Computed values

formula	symmetry	case	theory	remark	result	experimental value
PtNiGe2	Pmn21	(100) surface, 5.4 Å film	r2SCAN+rVV10	-	WF 4.70 eV	-
tetragonal Th2SiGeO8	I-4m2, no. 119	Ge-site B, 1 in 4	r2SCAN+D3(BJ)-ATM	-	total magnetization of the cell 1 μB; largest single-site spin moment (m_max) 0.172 μB	-
orthorhombic HgZn2Se3	Imm2, no. 44	-	PBEsol	-	theoretical electronic band gap 0.29 eV	-
(001) MnP-type RhGe surface	-	6.5 Å film	rev-vdW-DF2	-	theoretical electronic band gap 0.00 eV	bulk RhGe (B31 (MnP type), Pnma): band gap 0 eV (a metal, no gap)
orthorhombic Ba7Ga4As9	Pmmn, no. 59	neutral As vacancy (site 5 of 5), 40-atom cell, from the pure elements	PBEsol	doubtful	E_form 1.90 eV	-
orthorhombic Cr2MoWN4	Fmm2, no. 42	-	PBE	doubtful	mass density 9.870 g/cm3; avg. NN distance rNN 2.089 Å; unit cell dimension a 5.494 Å; unit-cell edge length b 5.595 Å; lattice parameter c 9.629 Å; average distance d_avg from W to the 6 nearest atoms 2.132 Å	-
Al2AsP	P-4m2	neutral Li interstitial, 64-atom cell, from the pure elements	PBE+D3(BJ)	doubtful: it includes the strain energy of another functional's geometry	E_form 0.05 eV	-
monoclinic SiGe5C4	Cm, no. 8	-	PBE	-	mean Si NN distance 2.376 Å; mean Ge NN distance 2.050 Å	-
WS2	-	neutral W-on-S antisite in a sheet, 36-atom cell	LDA	doubtful	conduction band minimum below the vacuum level 4.76 eV	-
trigonal MoP	P3m1, no. 156	P-site Bi, 1 in 18	PBE	-	D(E) averaged from about 0.4 eV below to about 0.4 eV above EF 0.425 states/eV per atom	-
(100) orthorhombic NbPSe surface	Immm, no. 71	6.9 Å film	r2SCAN	-	D(E) averaged from about 0.2 eV below to about 0.2 eV above EF 0.547 states/eV per atom	-
hexagonal SnO2	P63mc, no. 186	isolated sheet, 1 layer	LDA	-	E_vac − E_VBM 8.67 eV	SnO2 (rutile, P42/mnm): ionisation energy 8.5 eV
VTiO4	Cmmm	(100) surface, 13.0 Å film	PBE	-	magnetization M 0.17 μB per atom	-
MgZn4O5	I4/mmm	-	B3LYP	-	theoretical lowest direct bandgap 4.590 eV	Zn0.8Mg0.2O (alloy, Fm-3m): smallest direct gap 4.73 eV (film, abstract says band gap)
monoclinic InGa3Se4	Pm, no. 6	-	LDA	-	hole effective mass mh* harmonically averaged over directions 0.115 m_0	-
(11-20) rhombohedral CsRbClI surface	R3m, no. 160	10.2 Å film	MACE-MPA-0+D3(BJ) (machine-learned potential)	-	surface energy γ 0.30 J/m^2	-
monoclinic Bi2BrI5	Cm, no. 8	-	PET-OMat-S+D3(BJ) (machine-learned potential)	-	K0 10 GPa	-
CoAl	C2/m	neutral Co-on-Al antisite, 36-atom cell	r2SCAN	-	D(E) averaged from about 0.4 eV below to about 0.4 eV above EF 0.606 states/eV per atom; electron spin polarization in an energy window around EF -33.47 %; total magnetization of the cell 17.72 μB; largest single-site spin moment (m_max) 1.990 μB	-
tetragonal NbO2	I41/a, no. 88	-	PBE0	doubtful	theoretical largest gap near EF 2.006 eV	NbO2 (distorted rutile, body-centred tetragonal, I41/a): band gap 0.85 eV (film, optical absorption)
(110) W surface	-	13.4 Å film	r2SCAN	-	theoretical electronic band gap 0.00 eV	bulk W (Im-3m): band gap 0 eV (a metal, no gap)
monoclinic Sc2In2AlN5	C2/m, no. 12	-	PBEsol	-	enthalpy of formation -0.96 eV atom⁻¹	-
(110) tetragonal ScGaAl2P4 surface	P4/mmm, no. 123	10.3 Å film	r2SCAN+rVV10	-	WF 4.77 eV	-
orthorhombic Sb2Se3	Pnma, no. 62	isolated sheet, 1 layer	LDA	-	conduction band minimum below the vacuum level 4.70 eV	Sb2Se3 (Pnma): electron affinity 4.15 eV
monoclinic Cd2Zn3S5	Cm, no. 8	Zn-site Mg (site 2 of 3), 1 in 9	PBEsol	-	theoretical largest gap near EF 1.418 eV; theoretical energy gap between occupied and unoccupied states 1.418 eV	-